Simulation summary

rhombohedral Sc2SbAs (R-3m, No. 166) | r²SCAN | bulk modulus B_0: 80 GPa
orthorhombic VZrHf2N4 (Pmm2, No. 25), in the unit cell of Hf2ZrTaN4 | HISS | density of electronic states g(E) within roughly 0.2 eV on either side of the Fermi level: 0.330 states/eV per atom
trigonal sulfur (S) (P3221, No. 154), applied [1-100]–[11-20] shear of +3.6% | rVV10 | frequency of the lowest Γ-point optical mode (negative values denote imaginary frequencies): 19.16 1/cm
Mg3CdTeS3 (R3m), +1% uniaxial strain along [11-20], other dimensions held | PBEsol | static dielectric constant ε_0: 8
orthorhombic Ca2SrO3 (Immm, No. 71) | r2SCAN+D4 (remark: without LO-TO splitting) | maximum zone-center phonon frequency (no LO-TO splitting): 544 1/cm
monoclinic GaHg2CuTe4 (Cm, No. 8), in the unit cell of CuHg2InTe4 | HISS | calculated energy gap: 0.5 eV
rhombohedral AlGaN2 (R-3m, No. 166), under 12 GPa | DD-RSH-CAM | calculated minimum direct band gap: 5.351 eV
LaZrTaO6 (P42nm) | PBEsol | calculated energy gap: 3.2 eV
cubic barium zirconate (Pm-3m, No. 221) | WC | highest Gamma-point phonon wavenumber of the calculated cell: 801.1 1/cm
orthorhombic AlIrRuZr (Imm2, No. 44) | r²SCAN | calculated energy gap: 0.2 eV
monoclinic AgY2NaSe4 (P2/m, No. 10), under 3 GPa | HSE06 | calculated energy gap: 2.4 eV
CsRb3Se2 (P-4m2) | SevenNet-l3i5+D3(BJ) (machine-learned potential) | cell volume per atom: 44 Å3/atom
trigonal Al2In2AsSb3 (P3m1, No. 156) | PET-OMAD-S (machine-learned potential) | frequency of the lowest Γ-point optical mode (negative values denote imaginary frequencies): 30.72 1/cm | mean κ_lat (T = 300 K): 8.539 W/(m·K) | κ_lat ⊥ c at 300 K: 9.649 W/(m·K) | c-axis lattice thermal conductivity at 300 K: 6.321 W/(m·K) | average κ_L at 300 K (isotopically pure): 8.591 W/(m·K)
monoclinic MoLaN3 (P21/m, No. 11) | PET-OMAD-S (machine-learned potential) | cell volume per atom: 17 Å3/atom
monoclinic AlGaBNAs2 (Cm, No. 8) | HSE12 | cell volume per atom: 16 Å3/atom
trigonal CuAcTeO6 (P312, No. 149) | PBEsol+SOC | largest atomic spin magnetic moment: 0.887 μB | maximum absolute m_orb over all atomic sites: 0.080 μB
tetragonal ZnCs2SiTe4 (I-42m, No. 121) | r²SCAN | calculated energy gap: 1.6 eV
orthorhombic NbTaGe (Fmmm, No. 69), uniaxially strained by -2% along [001] | r2SCAN+D3(BJ)+SOC | density of electronic states g(E) within roughly 0.2 eV on either side of the Fermi level: 0.529 states/eV per atom | energy difference ΔE with respect to the unstrained lattice: 5.927 meV/atom | uniaxial normal stress (compression negative): -5.897 GPa
rhombohedral Al3WTa2 (R-3m, No. 166) | rMS-RPBEl | cell volume per atom: 16 Å3/atom
orthorhombic PdNiHfMg (Cmm2, No. 35) | optB88-vdW (remark: doubtful: it includes the strain energy of another functional's geometry) | E_form: -0.6 eV/atom
monoclinic NbBiBa2O6 (C2/m, No. 12), uniaxial ε_[001] = +1.6%, ε_⊥ = 0 | revM06 | calculated energy gap: 4.9 eV [measured: NbBiBa2O6 (double perovskite, R-3): band gap = 2.8 eV (film, 300 K, UV-vis-NIR absorption)]
tetragonal CdNa2SbH (P4/mmm, No. 123) | HSE06 | calculated energy gap: 0.0 eV
monoclinic Bi4CdZnSr4 (Cm, No. 8), +1.2% (001) biaxial strain | r2SCAN+rVV10 | energy difference ΔE with respect to the unstrained lattice: 1.826 meV/atom | average in-plane stress (tensile positive): 0.714 GPa
MnZn3Te4 (P-42m), -0.8% biaxial strain in the (110) plane | revM11 | largest atomic spin magnetic moment: 4.530 μB
Rb2HgO2 (I4/mmm), -1% biaxial strain in the (110) plane | PBEsol | strain perpendicular to the (110) plane: 0.661 %
Mo3IrCuAl3 (P3m1) | r²SCAN | cell volume per atom: 16 Å3/atom
tetragonal InPdBaSi2 (I4mm, No. 107) | SevenNet-l3i5 (machine-learned potential) | frequency of the lowest Γ-point optical mode (negative values denote imaginary frequencies): 50.09 1/cm
monoclinic Al3TaTi2 (P2/m, No. 10) | r2SCAN+SOC | cell volume per atom: 16 Å3/atom
hexagonal AlPtTi (P63/mmc, No. 194) | r²SCAN | E_form: -1.0 eV/atom
monoclinic CaSrBa2S4 (P2/m, No. 10), uniaxially strained by +0.75% along [100] | r²SCAN | cell volume per atom: 29 Å3/atom
tetragonal PdPt2Rh (P4/mmm, No. 123) | r2SCAN+rVV10 | density of electronic states g(E) within roughly 0.2 eV on either side of the Fermi level: 1.854 states/eV per atom | ⟨v_F⟩: 2.889 10⁵ m/s
TiGe (Imm2), on the lattice of SnGe | LDA | density of electronic states g(E) within roughly 0.2 eV on either side of the Fermi level: 1.334 states/eV per atom | spin polarisation near the Fermi level: 27.19 % | largest atomic spin magnetic moment: 1.077 μB